DFT results

GeSi in R-3m, no. 166, (11-20) slab, 9.9 Å slab, dangling bonds saturated with H
functional: HSE06
calculated direct gap E_g,dir: 1.621 eV

Al2SeTe in R3m, no. 160, isolated sheet, 2-layer-thick film
functional: HSE03
calculated direct gap E_g,dir: 2.385 eV

3R-MoTe2, isolated sheet, 4-layer-thick film
functional: rVV10
calculated direct gap E_g,dir: 0.838 eV
measured: MoTe2 (P63/mmc): smallest direct gap 1.06 eV (roughly, as the A exciton's energy, at an unstated temperature, by spectroscopic ellipsometry, on exfoliated multilayer flakes)

AsB3Sb2 in Imm2, no. 44, (100) slab, d_slab = 7.2 Å
functional: SCAN
calculated direct gap E_g,dir: 0.708 eV

C2SiSn in P63mc, no. 186, (11-20) slab, d_slab = 8.4 Å
functional: HSE06
calculated direct gap E_g,dir: 1.116 eV

MoO6SnSr in P312, no. 149, (11-20) slab, d_slab = 8.0 Å
functional: PBE
calculated direct gap E_g,dir: 1.452 eV

B2NP in R3m, no. 160
functional: PBEsol
remark: doubtful: the gap is so narrow that the bands may be crossed or inverted
calculated direct gap E_g,dir: 1.338 eV

Ga2AlSb3 in C2221, (110) surface, 17.4 Å film
functional: r2SCAN+D3(BJ)-ATM
calculated direct gap E_g,dir: 0.710 eV

PbSnTe2 in R-3m, no. 166
functional: LDA
calculated direct gap E_g,dir: 0.177 eV

hexagonal SZn, (10-10) slab, d_slab = 6.6 Å
functional: HSE06@PBE
calculated direct gap E_g,dir: 3.586 eV
measured: bulk SZn (2H, P63mc): band gap 3.91 eV (2 K, gap at Gamma)

Ba2O4Sn, (001)-cut slab, around 13 angstroms thick, outermost barium swapped out for strontium
functional: PBE
calculated direct gap E_g,dir: 2.496 eV

O4TiZr in Pmn21, no. 31, (100) slab, d_slab = 7.8 Å
functional: HSE03
calculated direct gap E_g,dir: 5.255 eV
measured: bulk O4TiZr (alloy, Pbcn): band gap 3.65 eV (diffuse reflectance at room temperature)

HgPbTe2 in R3m, no. 160, isolated sheet, 1L nanosheet
functional: optB86b-vdW
calculated direct gap E_g,dir: 0.460 eV

AlGaO3 in R-3, no. 148, (0001) slab, d_slab = 17.7 Å
functional: PBEsol
calculated direct gap E_g,dir: 3.782 eV
measured: AlGaO3 (alloy, R-3c): band gap 6.45 eV (film, XPS energy-loss onset)

AsGaInSb in P3m1, no. 156, (11-20) slab, d_slab = 6.4 Å
functional: LDA
calculated direct gap E_g,dir: 0.736 eV

HfO4Si in I41/amd, no. 141, (110) slab, d_slab = 7.0 Å
functional: HSE06@PBE
calculated direct gap E_g,dir: 5.992 eV

Mg3O4Zn in P3m1, no. 156
functional: PBE0@PBE
calculated direct gap E_g,dir: 4.801 eV

clausthalite (PbSe), (110) slab, d_slab = 13.2 Å
functional: PBE
calculated direct gap E_g,dir: 0.976 eV
measured: bulk PbSe (rocksalt, Fm-3m): smallest direct gap 0.29 eV (300 K)

Cs2KRbS6 in Cm, no. 8, (010) slab, d_slab = 11.4 Å
functional: HSE06@PBE
calculated direct gap E_g,dir: 2.534 eV

AgGaNBr in R3m, (11-20) surface, 8.3 Å film
functional: PBEsol
calculated direct gap E_g,dir: 0.765 eV

rhombohedral FLaO, (0001) slab, d_slab = 13.4 Å
functional: PW91
calculated direct gap E_g,dir: 4.056 eV

GeI2LaY in R3m, no. 160, isolated sheet, 1L nanosheet
functional: LDA
calculated direct gap E_g,dir: 0.382 eV

Ge2Si in Pmn21, no. 31, (100) slab, 3.9 Å slab, dangling bonds saturated with H
functional: RPBE
calculated direct gap E_g,dir: 2.189 eV

AlGaN2 in Cm, no. 8
functional: HSE06@PBE
calculated direct gap E_g,dir: 4.021 eV